Computed values

trigonal NaCrS2 (sodium chromium sulfide) in No. 164 was studied in LC-ωPBE, where its atomic volume equals 17.5 Å³ per atom. Measurements on NaCrS2 (R-3m) find a volume of 17.67 Å³/atom (4 K, diffraction).

trigonal Al4W5 intermetallic in No. 164 was studied in MS-B86bl, where its atomic volume equals 15.3 Å³ per atom.

MoTeSe in Pmn21 was studied in GGA-PBEsol, where its atomic volume equals 20.8 Å³ per atom.

Within GGA-PBEsol, tetragonal Ta7Ru intermetallic in No. 139 is found to have a bulk modulus of 224 GPa.

Within HSE06, orthorhombic Cu2ZnGeSe4 in No. 31 is found to have a calculated smallest direct gap of 1.048 eV. As measured, Cu2ZnGeSe4 (I-4) has a band gap of 1.38 eV (powder, diffuse reflectance).

Within GGA-PBEsol, orthorhombic SrCuCrS3 (strontium copper chromium sulfide) in No. 63 (parallel spins) is found to have an atomic volume of 17.8 Å³ per atom.

orthorhombic Pb2ZrSnO6 (lead zirconium tin oxide) in No. 25 (biaxially strained by +1% in the (001) plane) was studied in DD-RSH-CAM, where its calculated smallest direct gap equals 4.572 eV.

Mg2SbAs3 in Cmc21 was studied in r²SCAN, where its θD from the mean sound velocity equals 248.6 K.

rhombohedral CuB2SiO6 in No. 148 was studied in CHGNet 0.3.0 (machine-learned potential) (remark: without LO-TO splitting), where its top zone-centre optical mode equals 1080 cm-1.

tetragonal V2CoNiSi2 (vanadium cobalt nickel silicide) in No. 115 was studied in optB88-vdW, where its D(E) averaged from about 0.2 eV below to about 0.2 eV above EF equals 1.069 states/eV per atom and its maximum site-projected spin moment equals 0.287 μB.

Within LDA, orthorhombic MoIr2Co intermetallic in No. 38 is found to have a D(E) averaged from about 0.2 eV below to about 0.2 eV above EF of 0.836 states/eV per atom, a spin polarisation of the electronic states near the Fermi level of 2.88 % and a maximum site-projected spin moment of 0.350 μB.

Within PBEsol+D3(BJ), K3SeF in Pm-3m (on the lattice of K3TeF) is found to have an elastic constant C44 of 11.61 GPa, a VRH Poisson's ratio of 0.196, a polycrystalline longitudinal elastic wave velocity vl of 3.821 km/s, a polycrystalline transverse sound velocity of 2.349 km/s and a θD from the mean sound velocity of 258.5 K.

InSc4N5 in R-3m was studied in LDA (remark: doubtful: it includes the strain energy of another functional's geometry), where its E_f equals -1.83 eV atom⁻¹.

Within revTPSS, CdO in Fm-3m (+1% biaxial strain in the (001) plane) is found to have a D(E) averaged from about 0.2 eV below to about 0.2 eV above EF of 0.225 states/eV per atom, a mean Fermi speed of 2.221 10⁵ m/s, an energy relative to the unstrained structure of 1.650 meV per atom and an average in-plane stress (σxx + σyy)/2 (tensile > 0) of 2.135 GPa.

Within GW (G₀W₀@r2SCAN), monoclinic C14H4S12 in No. 4 (-2.4% uniaxial deformation along [100], cell otherwise fixed) is found to have a calculated smallest direct gap of 2.920 eV.

Within HSE06, cubic LaAuCu4 intermetallic in No. 216 is found to have a calculated E_gap of 0.00 eV.

Within rVV10, tetragonal Fe4IrNiGe2 (iron iridium nickel germanide) in No. 115 is found to have a D(E) averaged from about 0.2 eV below to about 0.2 eV above EF of 0.666 states/eV per atom, a spin polarisation of the electronic states near the Fermi level of -42.71 % and a maximum site-projected spin moment of 2.588 μB.

Within PET-MAD-S 1.6 (machine-learned potential), hexagonal Hf3NbC2Si2 in No. 187 is found to have a bulk modulus of 160 GPa.

monoclinic In2Al6AsPSb6 in No. 8 (biaxially strained by -3% in the (001) plane) was studied in HSE06, where its longest Al–neighbour distance in the first coordination sphere equals 2.670 Å and its ε⊥ (normal to the (001) plane) equals 1.661 %.

Sn3Br4I2 in P-3m1 (-1% biaxial strain in the (0001) plane) was studied in HSE06, where its calculated smallest direct gap equals 2.623 eV.

tetragonal BiScOS2 in No. 129 was studied in MACE-MPA-0 (machine-learned potential), where its E_f equals -1.44 eV atom⁻¹.

Within OFR2, orthorhombic Mo2Ag3Co3 intermetallic in No. 38 ([010] axis strained uniaxially by +3%) is found to have a D(E) averaged from about 0.2 eV below to about 0.2 eV above EF of 0.926 states/eV per atom, a spin polarisation of the electronic states near the Fermi level of 8.01 % and a maximum site-projected spin moment of 1.119 μB.

C6N4 in P21/c was studied in HSE06+BSE, where its electron–hole binding energy of the lowest direct excitonic state equals 0.735 eV and its lowest bright exciton energy equals 2.295 eV.

Within r²SCAN, cubic Sr2Au6In intermetallic in No. 225 (under 2 GPa) is found to have a calculated E_gap of 0.00 eV.